First-principles data

In2GaAlN4 [P3m1], P3m1 order with 30% unlike pairs; MACE-MPA-0+D3(BJ) (machine-learned potential); formation energy -0.5 eV per atom
MgAgAs-type AuScSn; GGA-PBE; formation energy -0.8 eV per atom
rhombohedral thallium tungsten oxide Tl6WO6 [#148]; GGA-PBEsol (remark: doubtful: it includes the strain energy of another functional's geometry); formation energy -1.1 eV per atom
monoclinic aluminum selenide Al6Se7 [#11]; GGA-PBEsol; formation energy -0.6 eV per atom
tetragonal thallium vanadium oxide Tl6VO5 [#107]; PBE+U; formation energy -1.2 eV per atom
Al3As2Sb [Cm]; r²SCAN; formation energy -0.5 eV per atom
rhombohedral tin iodide SnI2 [#166]; PET-OMat-S (machine-learned potential) (remark: doubtful: it includes the strain energy of another functional's geometry); formation energy -0.7 eV per atom; vs measured: SnI2 (C2/m): formation enthalpy = -143.5 kJ/mol (298 K)
Heusler MnNi2Sn [#225]; GGA-PBEsol (remark: doubtful: it includes the strain energy of another functional's geometry); formation energy -0.2 eV per atom; vs measured: formation enthalpy = -118.8 kJ/mol, or -0.3078 eV/atom (298 K, direct reaction calorimetry)
trigonal gallium aluminum antimonide Ga2AlSb3 [#156], P3m1 ordered phase, 17% dissimilar pairs; PET-OMAD-S (machine-learned potential); formation energy -0.1 eV per atom
trigonal lanthanum lutetium oxide La3LuO6 [#156]; SevenNet-0 (machine-learned potential); formation energy -3.5 eV per atom
Ag4VO4 [I-4]; LDA; formation energy -1.1 eV per atom
In5NAs4 [I-4m2]; PET-OMat-S (machine-learned potential); formation energy -0.1 eV per atom
tetragonal mercury zinc telluride HgZnTe2 [#115]; PET-MAD-S 1.6+D3(BJ) (machine-learned potential); formation energy -0.4 eV per atom
Sc3InAlN5 [Cm]; GGA-PBEsol (remark: doubtful: it includes the strain energy of another functional's geometry); formation energy -1.7 eV per atom
orthorhombic BaNiSTe [#25]; PET-OMat-S (machine-learned potential); formation energy -1.0 eV per atom
monoclinic GeNiRuSi [#6]; GGA-PBEsol; formation energy -0.4 eV per atom
MgSnN2 [R3m]; PET-OMAD-S (machine-learned potential); formation energy -0.3 eV per atom
rhombohedral Ge3N8Zr3 [#166]; LDA (remark: doubtful: it includes the strain energy of another functional's geometry); formation energy -0.9 eV per atom
hexagonal C2SiTa [#186]; GGA-PBE; formation energy 0.1 eV per atom
rhombohedral Ge3PtSSe3 [#160]; GGA-PBE; formation energy -0.1 eV per atom
ZrSiC2 [P63mc]; GGA-PBE; formation energy 0.0 eV per atom
rhombohedral strontium scandium niobium oxide SrSc2NbO6 [#155]; GGA-PBE (remark: doubtful: it includes the strain energy of another functional's geometry); formation energy -2.8 eV per atom
Cu2NCl [P3m1]; GGA-PBE (remark: doubtful: it includes the strain energy of another functional's geometry); formation energy 0.3 eV per atom
tetragonal lead zirconium titanium oxide Pb3ZrTi2O9 [#123]; GGA-PBE (remark: doubtful: it includes the strain energy of another functional's geometry); formation energy -2.3 eV per atom